Computed values

Q: What does DD-r2SCANH give for cadmium zinc sulfide (Cd3Zn4S7) (R3m, no. 160)?
A: The calculated smallest direct gap is 2.802 eV.

Task: estimate the GW (G0W0 from r2SCAN) result for ordered AlP0.6As0.2Sb0.2 (R3m, no. 160).
Answer: calculated smallest direct gap 1.815 eV

Task: estimate the HSE06 hybrid DFT result for hexagonal β-CCuNS ((10-10)-plane biaxial strain: +1%, cell clamped out of plane).
Answer: calculated smallest direct gap 3.672 eV
As measured, CCuNS (rhombohedral beta-CCuNS, R3m) has a smallest direct gap of 3.84 eV (film, UV-vis absorption).

Task: estimate the HSE06 hybrid DFT result for zinc gallium oxide (Zn2Ga2O5) (R3m, no. 160).
Answer: calculated smallest direct gap 3.001 eV